Computed values

Compound; Space group; Functional; Remark; Calculated energy gap [eV]; observed
C₂H₆O₆Sr; No. 19; HSE06; -; 7.09; -
Au₂IrSr₆; No. 58; r2SCAN; -; 0.00; -
MgCa₃Br₆Cl₂; No. 12; HSE06; -; 5.41; -
InScMnS₃; No. 63; HSE06; -; 1.65; -
ZnCuBa₄; No. 123; r²SCAN+rVV10; -; 0.00; -
CoRbBr₂F; No. 11; HSE06; -; 4.10; -
AuRb₅P₂; No. 194; HSE06; -; 0.87; -
Rb₂BiWO₈P; No. 73; r2SCAN; -; 4.44; -
ZnCa₂TeO₆; No. 148; HSE06; -; 4.15; -
KTlH₂F₄; No. 97; r2SCAN; -; 5.00; -
CH₄N₆; No. 14; HSE06; -; 5.39; -
TiK₂O₂S; No. 15; HSE06; -; 3.84; -
NpCdRbTe₃; No. 11; HSE06; -; 1.64; -
cryolite-type CrNa₃F₆; -; HSE06; -; 5.99; -
Ga₂CoLa₅; No. 55; r2SCAN; -; 0.00; -
NiPS₄; No. 12; r²SCAN+rVV10; -; 0.00; -
Nb₂CrMg₂O₈; No. 15; HSE06; -; 1.76; -
Li6NICl2; C2/m; HSE06; -; 3.65; -
PdCu₂GeS₄; No. 121; HSE06; -; 0.00; -
InSrTlF₆; No. 74; HSE06; -; 5.91; -
MnLi₃Na₃I₈; No. 166; HSE06; -; 4.25; -
Na2ErSbTe4; P2/m; HSE06; 4f levels left out; 1.41; -
Ca2NiPt4Si3; P-4m2; r2SCAN; -; 0.00; -
CuYTe₂; No. 156; HSE06; -; 1.13; CuYTe2 (low-temperature trigonal, P-3m1): band gap 0.6 eV (ceramic)